DFT results

Crystal, System, expt., Functional, Calculated minimum vertical band gap [eV]
cubic BP, +2.4% biaxial strain in the (001) plane, "BP (F-43m): smallest direct gap = 4.25 eV (film, photo- and electroreflectance)", AM05, 2.951